{"formula": "Ga2Ta4N", "sg": "Pbam", "xc": "DFT (r2SCAN)", "volume [Å³/atom]": 15.4}
{"formula": "Hg3Gd", "sg": "P6_3/mmc", "xc": "DFT (r2SCAN)", "volume [Å³/atom]": 23.8}
{"formula": "Ba12Ga3O4", "sg": "Im-3", "xc": "r2SCAN+rVV10", "volume [Å³/atom]": 33.4}
{"formula": "stannite SnBeCu2Se4", "xc": "r2SCAN+rVV10", "volume [Å³/atom]": 21.2}
{"formula": "Nb3Be3B", "sg": "Fd-3m", "xc": "DFT (r2SCAN)", "volume [Å³/atom]": 12.8}
{"formula": "Sn3AgK", "sg": "I4mm", "xc": "r2SCAN+rVV10", "volume [Å³/atom]": 28.1}
{"formula": "FeTiSi", "sg": "Pnma", "xc": "DFT (r2SCAN)", "volume [Å³/atom]": 13.4, "expt.": "FeTiSi (Ima2): volume 13.23 Å³/atom (diffraction)"}
{"formula": "RhCd7Zn8Sn16Sb32", "sg": "P-4", "xc": "r2SCAN+rVV10", "volume [Å³/atom]": 32.4}